S6 Se2 Sn3 V1 (P2/m), biaxially strained by +1.6% in the (001) plane, cell otherwise fixed / LDA / magnetic moment 0.06 μB per atom
ordered MoS0.5Se1.5, 2D sheet / PBEsol / lattice constant a 3.234 Å / lattice constant b 5.598 Å / mean distance to the nearest neighbour 2.452 Å / height between the outermost atoms 3.378 Å / shortest distance from Se to its first shell of neighbours 2.510 Å / longest distance from Se to its first shell of neighbours 2.522 Å
perovskite CaMnO3 (Pnma), ferromagnetic (010) sheets with alternating magnetization / r2SCAN / volume 10.3 Å³ per atom
Mo1 Ru1 (P-6m2), uniaxial [11-20] strain of +1% / PBEsol / calculated band gap 0.00 eV; vs experiment: unstrained Mo0.5Ru0.5 (alloy): band gap 0 eV (a metal, no gap)
Ag1 W3 (Cmmm), at 1.5 GPa / EAM (force field) / volume 16.5 Å³ per atom
Ag5 Ni1 Sn2 (Pmmn), +1.6% equibiaxial strain in (100) / PBEsol / volume 17.4 Å³ per atom
Al / revPBE+D3(BJ) / volume 15.1 Å³ per atom; vs experiment: volume 16.60 Å³/atom (diffraction)
C6 Mo2 Ta3 V1 (Pm) / PBE / shortest distance from C to its first shell of neighbours 2.054 Å / longest distance from C to its first shell of neighbours 2.300 Å